compound, symmetry, system, method, remark, result, measured
intermetallic AuSn2, I4/mmm, -, DFT (PBEsol), -, volume 23.0 Å³/atom, AuSn2 (Pbca): volume = 23.72 Å³/atom (diffraction)
B2PN, -, "sheet, -1.5% biaxial strain in its plane", HSE03, -, calculated smallest direct gap 2.414 eV, -
Ca6PAs3, R-3m, -, HSE06 hybrid DFT, -, calculated smallest direct gap 1.521 eV, -
Fe3Co2Ni, P4/mmm, -2.4% biaxial strain in the (001) plane, DFT (PBEsol), -, density of states within about 0.2 eV of the Fermi level 1.087 states/eV per atom; spin polarisation near the Fermi level -74.84 %; largest spin moment on one atom 2.702 μB; energy relative to the unstrained cell 4.009 meV/atom, -
PdTa2S5, -, sheet, r2SCAN meta-GGA, -, ionization energy 5.66 eV, -
AlGaP2 (aluminum gallium phosphide), P-3m1, -, optB88-vdW, -, density of states within about 0.2 eV of the Fermi level 0.313 states/eV per atom, -
zirconium triselenide, -, two-dimensional crystal, optB86b-vdW, -, ionization energy 5.40 eV, -
CuIn3As2Se2, P-4m2, -3% uniaxial strain along [110], DFT (PBEsol), -, lattice constant a 4.188 Å; lattice constant c 11.84 Å; density 5.728 g/cm³; mean distance to the nearest neighbour 2.537 Å; shortest distance from Se to its first shell of neighbours 2.412 Å; longest distance from Se to its first shell of neighbours 2.633 Å, -
TiMoN2 (titanium molybdenum nitride), P3m1, (10-10) in-plane biaxial strain of -1.5%, DFT (PBEsol), -, "density of states within about 0.4 eV of the Fermi level 0.401 states/eV per atom; energy relative to the unstrained cell 10.70 meV/atom; mean in-plane stress, positive in tension -11.49 GPa", -
intermetallic Lu2CoAl8, P4/mmm, at 6 GPa, DFT (PBEsol), -, change in volume -5.388 %, -
ideal beta-cristobalite GeO2, Fd-3m, -1% biaxial strain in the (110) plane, rigid-ion Morse (force field), -, "energy relative to the unstrained cell 2.255 meV/atom; mean in-plane stress, positive in tension -1.724 GPa", -
Hf2TiS3Se3, -, two-dimensional crystal, LAK, -, ionization energy 6.16 eV, -
NaSbTe2, R-3m, "ε_[0001] = +2.4%, uniaxial", PBE+D3(BJ), -, volume 31.2 Å³/atom, -
KYF2I2, R3m, -, PBE+D3(BJ), -, density 4.278 g/cm³; mean distance to the nearest neighbour 2.636 Å; lattice constant a 4.194 Å; lattice constant c 32.09 Å; mean distance from the K site to its 6 nearest neighbours 3.087 Å, -
HfZr3O8 (hafnium zirconium oxide), P-4m2, (100) in-plane biaxial strain of +2.25%, GW (G₀W₀@PBEsol), -, calculated smallest direct gap 5.747 eV, -
DyBi2O4Cl, P4/mmm, -, DFT (PBE), -, density 8.145 g/cm³; mean distance to the nearest neighbour 2.417 Å; lattice constant a 3.903 Å; lattice constant c 9.100 Å; mean distance from the Dy site to its 8 nearest neighbours 2.400 Å, "a = 3.855, c = 8.893 Å (diffraction)"
GaInAsSb, P3m1, -, DFT (PBEsol), -, formation energy -0.15 eV/atom, -
In4Se3S, -, sheet, DFT (PBE), doubtful, ionization energy 5.98 eV, -
MgHgSeTe, R3m, -, DFT-LDA, -, hole mass (harmonic mean over directions) 0.100 m_e, -
HfTiVN3 (hafnium titanium vanadium nitride), P3m1, fixed HfTiNbN3 cell, DFT-LDA, -, mean distance to the nearest neighbour 2.151 Å; mean distance from the V site to its 6 nearest neighbours 2.131 Å, -
MgY2Te4 (magnesium yttrium telluride), P-6m2, (0001) in-plane biaxial strain of +2%, MACE-MPA-0 (machine-learned potential), -, lowest optical phonon at the zone centre (negative if imaginary) 35.83 cm⁻¹, -
MgCdSnGeO6, R3, "+3% biaxial strain in the (0001) plane, other dimensions held", PET-OMat-S (machine-learned potential), -, "energy relative to the unstrained cell 24.35 meV/atom; mean in-plane stress, positive in tension 10.61 GPa", -
InGaSb2 (indium gallium antimonide), P3m1, -, HSE03, -, calculated band gap 0.00 eV, "Ga0.5In0.5Sb (alloy, F-43m): band gap = 0.43 eV"
AgCuCl2 (silver copper chloride), P3m1, (0001) in-plane biaxial strain of +1.2%, DFT-LDA, -, calculated smallest direct gap 0.185 eV, -
LaB2 (lanthanum boride), I4/mmm, -, r2SCAN meta-GGA, -, volume 19.3 Å³/atom, -
LuAgS2 (lutetium silver sulfide), I4_1/amd, "ε_biax = +1.6% in the (100) plane, all other strains zero", PET-OMat-S (machine-learned potential), -, lowest optical phonon at the zone centre (negative if imaginary) 11.69 cm⁻¹, -
In2SeS, -, "two-dimensional crystal, biaxially strained in plane by +1%", LAK, -, calculated band gap 2.06 eV, -
TaNbP2 (tantalum niobium phosphide), P-6m2, -, PET-OMat-S (machine-learned potential), -, bulk modulus 193 GPa, -
WMoN (tungsten molybdenum nitride), I4_1md, -, DFT (PBE), -, volume 12.1 Å³/atom, -
germanium(IV) sulfide, Pa-3, -, DFT (PBE), -, volume 18.4 Å³/atom, GeS2 (I-42d): volume = 22.88 Å³/atom (diffraction)
Si2GeN4, P21/m, +1.2% shear strain between [100] and [010], WC, doubtful, mean electron effective mass 0.50 m_e, -
Li2NaCrF6, Fm-3m, -, DFT-LDA, -, net magnetic moment 0.30 μB/atom, -